{"formula": "MoHfAs2(010)", "sg": "Imm2, #44", "case": "7.1 Å thick layer", "xc": "DFT (PBE)", "D(E) averaged from about 0.2 eV below to about 0.2 eV above EF [states/eV per atom]": 0.707}
{"formula": "TiN(10-10)", "sg": "P6_3/mmc, #194", "case": "5.0 Å thick layer", "xc": "PET-OMAD-S (machine-learned potential)", "surface formation energy [J/m2]": 2.25}
{"formula": "Al2MgS2Se2", "sg": "R-3m, #166", "case": "Au dopant on a Mg site, (0001) biaxial strain ε∥ = -2.4% (ordered-cell indexing), 1 of 4 sublattice sites", "xc": "r2SCAN+rVV10", "remark": "doubtful: the moment doesn't fit the electron count, so bands are partly filled on this k-mesh", "total spin magnetic moment of the cell [μB]": 0.778, "largest atomic spin magnetic moment [μB]": 0.240}
{"formula": "Pt3NiY4Sb4", "sg": "P-43m, #215", "xc": "r2SCAN+rVV10", "hole conductivity effective mass (directional harmonic mean) [m₀]": 0.149, "G_VRH [GPa]": 55.94, "polycrystalline Young's modulus (Hill) [GPa]": 143.1, "maximum zone-centre vibrational frequency of the computational cell [1/cm]": 213.2, "enthalpy of mixing ΔH_mix from the F-43m end members YNiSb and YPtSb [meV/atom]": 8.951, "Poisson's ratio (Voigt–Reuss–Hill average)": 0.279}
{"formula": "VInC2(11-20)", "sg": "R3m, #160", "case": "10.2 Å thick layer", "xc": "DFT (PBEsol)", "surface formation energy [J/m2]": 1.65}
{"formula": "K", "case": "(0001)-oriented film, ~8 Å thick", "xc": "DFT (PBEsol)", "D(E) averaged from about 0.2 eV below to about 0.2 eV above EF [states/eV per atom]": 0.764}
{"formula": "Sr4Se3S", "sg": "Pm-3m, #221", "xc": "DFT (PBE)", "E_form [eV per atom]": -2.08}
{"formula": "anhydrite (CaSO4)", "case": "(001)-oriented surface, 10.5 Å thick layer", "xc": "PBEsol0", "theoretical min. direct gap [eV]": 8.597}
{"formula": "ZnTe(110)", "case": "6.4 Å thick layer", "measured": "ionisation energy = 5.75 eV ((110) face)", "xc": "PW91", "ionization energy [eV]": 5.22}
{"formula": "Sn3N4", "sg": "P31c", "xc": "PBEsol+D3", "remark": "doubtful: it includes the strain energy of another functional's geometry", "E_form [eV per atom]": 0.10}
{"formula": "ZnFe2LiAs2", "sg": "Pmma, #51", "xc": "DFT (PBEsol)", "volume per atom [A^3/atom]": 13.9}
{"formula": "wurtzite MgS(10-10)", "case": "7.0 Å thick layer", "xc": "DFT-LDA", "ionization energy [eV]": 6.68}
{"formula": "In2Ni3Sb2", "sg": "Cm, #8", "case": "Co dopant on a Ni site (next to 3 In, 2 Ni and 3 Sb), 6.67% Co substitution", "xc": "DFT (PBE)", "lattice parameter a [angstrom]": 12.39, "b [angstrom]": 4.065, "unit-cell parameter c [angstrom]": 5.293, "average distance from the dopant site to its 8 nearest neighbors [angstrom]": 2.647, "volume change per atom [%]": -0.085}
{"formula": "HfTiO4", "sg": "P21/m", "case": "(010) surface, 5.5 Å film", "xc": "HSEsol", "ionization energy [eV]": 8.50}
{"formula": "orthorhombic PdS2", "case": "ultrathin sheet, layer count 2", "xc": "rVV10", "theoretical min. direct gap [eV]": 1.307}
{"formula": "GaIn3Se4", "sg": "P3m1, #156", "case": "neutral In antisite on the Ga site (site 2 of 2), 48-atom supercell", "xc": "HSE06@PBE", "theoretical largest gap near EF [eV]": 0.933, "theoretical gap between the highest occupied and lowest unoccupied levels [eV]": 0.933}
{"formula": "TiW2", "sg": "Fmmm", "case": "(001) surface, 13.3 Å film", "xc": "DFT (PBE)", "work function [eV]": 5.16}
{"formula": "B2 CoAl", "sg": "Pm-3m", "case": "neutral Al-on-Co antisite, 32-atom cell", "xc": "DFT (PBE)", "D(E) averaged from about 0.4 eV below to about 0.4 eV above EF [states/eV per atom]": 0.494, "degree of spin polarisation around EF [%]": 6.07, "largest atomic spin magnetic moment [μB]": 0.099}
{"formula": "SnTaS2Se2", "sg": "Pm, #6", "case": "ultrathin sheet, layer count 2", "xc": "r2SCAN+SOC", "D(E) averaged from about 0.2 eV below to about 0.2 eV above EF [states/eV per atom]": 0.391}
{"formula": "Hf2Te3S3", "case": "neutral missing Hf atom (7-fold site) in a sheet, biaxial strain ε∥ = +1%, cell size 32 atoms", "xc": "r2SCAN meta-GGA", "work function [eV]": 4.84}
{"formula": "Ti4Hf2C3N3", "sg": "Cm, #8", "case": "neutral missing C atom (next to 1 Hf and 5 Ti), 36-atom supercell", "xc": "r2SCAN meta-GGA", "average outward displacement of the defect's nearest neighbors [angstrom]": 0.114, "maximum atomic displacement in the host lattice [angstrom]": 0.140}
{"formula": "Ga2AlAs2P", "sg": "I-4m2", "case": "neutral Ga vacancy, 30-atom cell, from the pure elements", "xc": "DFT (PBEsol)", "remark": "doubtful: it includes the strain energy of another functional's geometry", "formation energy E_f [eV]": 4.10}
{"formula": "AlNiZr(10-10)", "sg": "P-62m, #189", "case": "6.0 Å thick layer", "xc": "r2SCAN meta-GGA", "D(E) averaged from about 0.2 eV below to about 0.2 eV above EF [states/eV per atom]": 0.803}
{"formula": "Au6Pt6WMo3", "sg": "I4mm, #107", "xc": "DFT (PBE)", "net magnetization [μB per atom]": 0.48}
{"formula": "BiAgO2(010)", "sg": "C2/m, #12", "case": "8.8 Å thick layer", "xc": "HSE06 hybrid DFT", "theoretical band-gap energy [eV]": 2.14}
{"formula": "BiSbSeTe2", "case": "ultrathin sheet", "xc": "DFT (PBE)", "electron affinity χ [eV]": 4.48}
{"formula": "MgNi4O5", "sg": "R-3m", "case": "neutral O vacancy (site 2 of 3), 40-atom cell", "xc": "DFT (PBEsol)", "D(E) averaged from about 0.4 eV below to about 0.4 eV above EF [states/eV per atom]": 0.689, "degree of spin polarisation around EF [%]": -28.27, "total spin magnetic moment of the cell [μB]": 22.16, "largest atomic spin magnetic moment [μB]": 1.403}
{"formula": "3R-WS2", "case": "ultrathin sheet, layer count 2", "xc": "DFT-LDA", "remark": "doubtful", "electron affinity χ [eV]": 4.11}
{"formula": "GaInSSe", "sg": "R3m, #160", "xc": "HSE06 hybrid DFT", "theoretical min. direct gap [eV]": 1.254}
{"formula": "InSb2Se4Br", "sg": "C2/m", "case": "sheet, 1 layer", "xc": "PBE+D3(BJ)", "E_form [eV per atom]": -0.34}
{"formula": "BiZn2SbN4", "sg": "I-4m2, #119", "xc": "DFT (PBEsol)", "D(E) averaged from about 0.4 eV below to about 0.4 eV above EF [states/eV per atom]": 0.179}
{"formula": "Zn3CdS2O2", "sg": "Amm2, #38", "xc": "SevenNet-l3i5 (machine-learned potential)", "volume per atom [A^3/atom]": 17.9}